DFT results

InGa2BSb4 (space group R3m)
functional: r²SCAN-L
D(E) averaged from about 0.2 eV below to about 0.2 eV above EF: 0.063 states/eV per atom

LaScNi4In2 (space group P-6m2)
functional: r²SCAN+rVV10+SOC
D(E) averaged from about 0.2 eV below to about 0.2 eV above EF: 0.647 states/eV per atom

tetragonal CuIn2Pd5 (space group I4/mmm)
functional: PBEsol
remark: doubtful
D(E) averaged from about 0.2 eV below to about 0.2 eV above EF: 0.449 states/eV per atom

tetragonal SnMgLi2Se4 (space group I-4)
functional: HSE06
computed direct band gap: 2.793 eV
experiment: SnMgLi2Se4 (orthorhombic diamond-like, Pmn21): band gap 2.62 eV (powder, 300 K, UV-vis-NIR diffuse reflectance)

monoclinic ordered HgTeSe1.5S0.5 (space group Cm)
functional: r²SCAN+D3(BJ)
remark: doubtful: the cell and its end members may not have kept one structure
mixing energy relative to HgTeSe2 and HgTeS2 in the C2/m structure: 3.953 meV/atom

C54 titanium digermanide
functional: rev-vdW-DF2
D(E) averaged from about 0.2 eV below to about 0.2 eV above EF: 0.370 states/eV per atom

trigonal ordered Ga0.25Al0.75As0.75Sb0.25 (space group P3m1)
functional: vdW-DF3-opt1
remark: doubtful: the gap is so narrow that the bands may be crossed or inverted
computed band gap Eg: 0.08 eV

3R-CuYO2, +2% uniaxial strain along [11-20]
functional: optB88-vdW
total energy per atom referenced to zero strain: 2.573 meV/atom
σ_uniaxial (tensile > 0): 2.823 GPa

tetragonal YMg2Si2 (space group P4/mmm), +0.8% biaxial strain in the (001) plane
functional: r2SCAN
min. optical phonon freq. at Γ (imag. as negative): 141.1 cm⁻¹

tetragonal RhMoWTa (space group P4mm)
functional: HSE06
min. optical phonon freq. at Γ (imag. as negative): 105.2 cm⁻¹

orthorhombic ordered BaSe0.25S0.5Te0.25 (space group Pmmm), +1.5% uniaxial strain along [001]
functional: r2SCAN
d_max from S to its first coordination shell: 3.369 Å
⟨ε⊥⟩: -0.426 %

trigonal Al6N5P (space group P31m)
functional: PET-MAD-S 1.6+D3(BJ) (machine-learned potential)
mean atomic volume: 11.6 Å3/atom

Ba2AgAs (space group Fm-3m)
functional: PET-MAD-S 1.6 (machine-learned potential)
remark: without LO-TO splitting
highest-frequency Γ mode without LO–TO splitting: 97 cm⁻¹

monoclinic ScCdCuS3 (space group Cm)
functional: r2SCAN
min. optical phonon freq. at Γ (imag. as negative): 58.44 cm⁻¹

monoclinic ordered InAl0.5Ga0.5NSb (space group Pm)
functional: r2SCAN
remark: without LO-TO splitting
highest-frequency Γ mode without LO–TO splitting: 825 cm⁻¹

monoclinic CuW7 (space group C2/m)
functional: HISS
D(E) averaged from about 0.2 eV below to about 0.2 eV above EF: 0.292 states/eV per atom

trigonal GaTaTiC (space group P-3m1), +3% biaxial strain in the (0001) plane
functional: PBEsol
mean atomic volume: 14.2 Å3/atom

orthorhombic RuW4Ta3 (space group Pmm2)
functional: PET-OMAD-S (machine-learned potential)
bulk modulus B: 256 GPa

BaCaAu2Ag2 (space group P-3m1)
functional: PBEsol
E_form: -0.50 eV/atom

cubic TlVF3 (space group Pm-3m)
functional: PBEsol
Debye temperature (elastic): 235.0 K

cubic RuAg2Br6 (space group Fm-3m)
functional: SevenNet-l3i5 (machine-learned potential)
remark: not the ground state
mean atomic volume: 27.3 Å3/atom

rhombohedral BeCs4P2 (space group R-3m)
functional: MACE-MPA-0 (machine-learned potential)
bulk modulus B: 15 GPa

Cu4Zn2Si2Se5S3 (space group P1), +6.75% shear strain between [001] and [100]
functional: LDA
computed direct band gap: 0.888 eV

hexagonal Ga2Rh3Ca (space group P6/mmm)
functional: mBEEF
remark: doubtful
D(E) averaged from about 0.2 eV below to about 0.2 eV above EF: 0.488 states/eV per atom

Tl2BiOF5 (space group I4mm), on the lattice of Cs2BiOF5
functional: PBE0
computed direct band gap: 4.709 eV

orthorhombic SnPb2STe2 (space group Imm2)
functional: optPBE-vdW
mean atomic volume: 32.5 Å3/atom

cubic Cu8SeO3 (space group F-43m)
functional: r²SCAN+D4
mean atomic volume: 15.0 Å3/atom

rhombohedral ordered Ba0.5Sr0.5SeO3 (space group R-3)
functional: HISS
min. optical phonon freq. at Γ (imag. as negative): 78.69 cm⁻¹

CaZn4Se4Te (space group Imm2), +1.5% shear strain between [100] and [010]
functional: PBEsol
remark: without LO-TO splitting
highest-frequency Γ mode without LO–TO splitting: 273 cm⁻¹

tetragonal silver tetrathiotungstate (Ag2WS4) (space group I-42m), +3% uniaxial strain along [100], other dimensions held
functional: r²SCAN+rVV10
total energy per atom referenced to zero strain: 4.859 meV/atom
σ_uniaxial (tensile > 0): 2.058 GPa

rhombohedral SnGaAlI6 (space group R3), +1% uniaxial strain along [1-100]
functional: HSE06+D3(BJ)
min. optical phonon freq. at Γ (imag. as negative): 25.17 cm⁻¹

4H-zinc monosulfide, at 7.5 GPa
functional: HSE06
remark: doubtful: the cell may not be fully relaxed
volume change: -8.359 %